Computed values

MgGa$_2$SnN$_4$ [I-42m] | r²SCAN | lowest optical phonon at the zone centre (negative if imaginary) 176.8 cm⁻¹ | mean lattice thermal conductivity at 300 K 64.92 W/(m K) | lattice thermal conductivity across the c axis at 300 K 63.21 W/(m K) | lattice thermal conductivity along the c axis at 300 K 68.35 W/(m K) | mean lattice thermal conductivity at 300 K with a single isotope of each element 72.19 W/(m K)
Cd3Zn2SeSTe3 [Cm] | PET-MAD-S 1.6 (machine-learned potential) | formation energy -0.65 eV/atom
LiZnSbO4 [I-4] | GGA-PBEsol | bulk modulus 45 GPa
Ca$_2$GaNbO$_6$ [I4/m] | rMGGAC (remark: doubtful) | electron effective mass 2.22 m_e
Sc$_6$Bi$_3$SbTe$_2$ [C2] | GGA-PBEsol (remark: doubtful: it relaxed to a cell whose proportions differ from the given one's by over 8%) | density of states within about 0.4 eV of the Fermi level 0.465 states/eV per atom | highest zone-centre vibration of the computed cell 215.8 cm⁻¹ | energy of mixing from Sc3Sb2Te and Sc3Bi2Te in the Immm structure -0.105 meV/atom
KCaSb [P4/nmm] | GGA-PBEsol (remark: without LO-TO splitting) | highest zone-center phonon 202 cm-1
CaAgSn3 [I4mm] | GGA-PBEsol | formation energy -0.27 eV/atom
CuPb$_2$As$_3$ [Cc], biaxially strained by +3% in the (010) plane | HSE | calculated band gap 0.00 eV
cubic sodium antimonide, +1% uniaxial strain parallel to [001] | DFT-LDA | volume 24.4 Å³/atom [lab value: unstrained Na3Sb (P63/mmc): volume 29.48 Å³/atom (diffraction)]
MgYAlGe$_2$ [P3m1] | DFT-LDA (remark: without LO-TO splitting) | highest zone-center phonon 311 cm-1
CuPt-ordered In$_{0.5}$Al$_{0.5}$P [R3m], at 6 GPa | HSE | calculated band gap 1.91 eV [lab value: In0.5Al0.5P (alloy, F-43m): smallest direct gap 2.61 eV (film, 6e+17 carriers per cm³, p-type cladding layer in laser structure, photoreflectance)]
Zr2RuSi2 [P4/mbm] | r²SCAN | calculated band gap 0.00 eV
MgHg2S3 [Cc] | GGA-PBEsol | hole mass (harmonic mean over directions) 0.248 m_e | shear modulus (Hill average) 16.32 GPa | Young's modulus (Hill average) 44.81 GPa | Poisson's ratio (Hill average) 0.373 | longitudinal speed of sound in a polycrystal 3.686 km/s
NaLiMgSe2 [P3m1] | GGA-PBEsol | calculated smallest direct gap 2.074 eV
aluminum monotelluride [I4/mcm] | r²SCAN | volume 28.8 Å³/atom
CdPbGeO$_4$ [Pmc2$_1$], biaxially strained by +1.6% in the (100) plane | MACE-MPA-0 (machine-learned potential) (remark: without LO-TO splitting) | highest zone-center phonon 489 cm-1
In3IrAu2 [P4/mmm] | r²SCAN | density 13.64 g/cm³ | mean distance to the nearest neighbour 2.905 Å | lattice constant a 3.123 Å | lattice constant c 11.62 Å | mean distance from the In site to its 14 nearest neighbours 3.124 Å
H$_2$InI$_5$ [P1] | HSE06+BSE | binding energy of the lowest direct exciton 0.988 eV | energy of the lowest bright exciton 2.527 eV
Sr$_2$EuAl [P4mm] | SevenNet-0 (machine-learned potential) | bulk modulus 17 GPa
iridium dioxide [P4$_2$/mnm], +1.12% shear, axes [100] and [001] | MACE-MPA-0 (machine-learned potential) | energy relative to the unstrained cell 0.432 meV/atom | shear stress 1.118 GPa
LaNiGe$_3$ [Fmm2] | GGA-PBEsol | volume 18.3 Å³/atom
Pb2CaSbBr2Cl [P4/mmm] | GGA-PBEsol | bulk modulus 35 GPa
InGaAlN$_3$ [P6$_3$mc] | GGA-PBEsol | electron effective mass 0.14 m_e
Zr2Ru3GeSi3 [Amm2] | GGA-PBEsol | density of states within about 0.2 eV of the Fermi level 0.456 states/eV per atom | shear modulus (Hill average) 62.51 GPa | Young's modulus (Hill average) 168.5 GPa | Poisson's ratio (Hill average) 0.348 | longitudinal speed of sound in a polycrystal 5.863 km/s | transverse speed of sound in a polycrystal 2.833 km/s